Computed values

* CaMgRh2N2 [Fmmm]: MS-PBEl density of states within about 0.4 eV of the Fermi energy 0.405 states/eV per atom
* Zn2Si [Immm]: DFT-HSE06 (remark: without LO-TO splitting) top zone-centre optical mode 162 1/cm
* Hf2Ta2CN3 [P3m1], in the unit cell of Hf2Zr2CN3: optB88-vdW density of states within about 0.2 eV of the Fermi energy 0.392 states/eV per atom
* InSc [P4/mmm]: DFT-PBEsol c-axis resistivity–mean free path product 13.80 10⁻¹⁶ Ω m²
* CdSnSe2 [P4/mmm]: DFT-PBEsol (remark: without LO-TO splitting) top zone-centre optical mode 130 1/cm
* ordered In0.8Al0.2P0.2As0.8 [I-4m2]: DFT-PBEsol bulk elastic modulus 60 GPa
* ordered Hg0.75Zn0.25S0.75Se0.25 [Pm]: MACE-MPA-0 (machine-learned potential) GH 15.77 GPa, Young's modulus E in the Hill approximation 42.62 GPa, largest normal-mode wavenumber at the simulation cell's Brillouin-zone center 266.0 1/cm, νH 0.351, longitudinal sound speed in the polycrystalline material 3.203 km/s, polycrystalline transverse sound velocity 1.534 km/s
* Nb6RuIr [Pm-3]: OFR2 calculated bandgap 0.00 eV
* Mg2LaZn2 [I4/mmm], -3% biaxial strain parallel to (110): r2SCAN+SOC average volume per atom 22.1 Å3/atom
* CdIn2Se2Te2 [C2]: DFT-r2SCAN average volume per atom 33.0 Å3/atom
* ZnIn2Se4 [P-42m]: DFT-PBEsol (remark: without LO-TO splitting) top zone-centre optical mode 211 1/cm
* CsAu2Cl2I [P21/m]: DFT-PBEsol average electron effective mass 0.45 m0
* CsPbIrH6 [P3m1]: DFT (LDA) formation energy -0.28 eV per atom
* SrMgAgZn [R3m]: BEEF-vdW density of states within about 0.2 eV of the Fermi energy 0.617 states/eV per atom, average vF 6.182 10⁵ m/s
* ScSi2TaO8 [I-4]: DFT-PBEsol formation energy -2.99 eV per atom
* NiCu2Al [I4/mmm]: EAM (force field) (remark: doubtful: it relaxed to a cell whose proportions differ from the given one's by over 8%) GH 21.88 GPa, Young's modulus E in the Hill approximation 59.82 GPa, elastic stiffness constant C11 87.97 GPa, elastic stiffness constant C12 58.97 GPa, elastic stiffness constant C13 75.43 GPa, elastic stiffness constant C33 96.34 GPa
* CuPb2As3 [Cc]: DFT-PBEsol (remark: without LO-TO splitting) top zone-centre optical mode 246 1/cm
* WO3 [Pbcn], -0.5% uniaxial strain along [100]: DFT-r2SCAN (remark: without LO-TO splitting) top zone-centre optical mode 1082 1/cm
* Pb2Mg2STe2Se [Amm2]: DFT-HSE06 average electron effective mass 0.17 m0
* SiTe [Cmc21]: rev-vdW-DF2 average volume per atom 28.3 Å3/atom
* MoTlOCl4 [C2]: r2SCAN+rVV10 net magnetic moment μ 0.14 μB/atom
* HfPtSe3Te [P3m1], +1.5% biaxial strain in the (0001) plane: LDA+SOC density of states within about 0.2 eV of the Fermi energy 0.230 states/eV per atom
* SrCdF4 [I41/a]: DFT-PBEsol density ρ 5.240 g/cm³, average distance from each atom to its closest neighbor 2.285 Å, cell parameter a 5.592 Å, c-axis lattice parameter 11.19 Å, mean Cd-site bond distance (CN = 4) 2.251 Å
* GdGaO3 [R-3c], on the lattice of GdAlO3: PBEsol+SOC largest atomic spin magnetic moment 6.742 Bohr magnetons, highest atom-resolved orbital moment mL in absolute value 0.015 Bohr magnetons
* Na2Li [Cmcm]: DFT-PBEsol longitudinal sound speed in the polycrystalline material 3.640 km/s, polycrystalline transverse sound velocity 1.621 km/s, Debye temperature (elastic) 173.6 K
* RbScTe2 [R-3m]: PET-OMat-S (machine-learned potential) GH 17.56 GPa, Young's modulus E in the Hill approximation 43.85 GPa, elastic stiffness constant C11 53.35 GPa, elastic stiffness constant C12 14.68 GPa, elastic stiffness constant C13 18.00 GPa, elastic stiffness constant C33 53.40 GPa
* W6AlGa2C3 [Cm]: SevenNet-0 (machine-learned potential) bulk elastic modulus 192 GPa
* α-cristobalite SiO2 [P41212]: PET-OMAD-S (machine-learned potential) average volume per atom 14.9 Å3/atom [measured: volume 14.40 Å³/atom (338 K, diffraction)]
* ScTiSi [P4/nmm]: PET-OMat-S (machine-learned potential) (remark: without LO-TO splitting) top zone-centre optical mode 313 1/cm
* CsNa2TaS4 [I-42m]: rSCAN average volume per atom 29.5 Å3/atom
* Y4Te3Se2S2 [C2]: DFT-PBEsol (remark: doubtful: the cell and its end members may not have kept one structure) enthalpy of mixing ΔH_mix from the C2/m end members Y4Te3S4 and Y4Te3Se4 12.90 meV atom⁻¹
* Cs2ZrCl6 [P-3m1], uniaxial strain ε = +0.5% along [1-100]: HSE12+SOC average volume per atom 32.8 Å3/atom [measured: unstrained Cs2ZrCl6 (Fm-3m): volume 31.50 Å³/atom (diffraction)]